Computed values

| Compound | Space group | Method | Result | experimental value |
|---|---|---|---|---|
| Zn₂CdMgTe₄ | P4̄2m | mBEEF | E_form -0.65 eV atom⁻¹ | - |
| CdZn3O4 | Amm2 | PBEsol | calculated electronic band gap 0.28 eV | CdZn3O4 (alloy, P63mc): band gap 2.46 eV (film, near-band-edge luminescence) |
| RhNaRb₂F₆ | Fm3̄m | PBEsol | Hill shear modulus 24.90 GPa; Hill Young's modulus EH 63.26 GPa; C11 90.49 GPa; C12 23.63 GPa; C44 20.41 GPa | - |
| Zn₃MgSeTe₃ | R3m | PBEsol | atomic volume 27.6 Å³ per atom | - |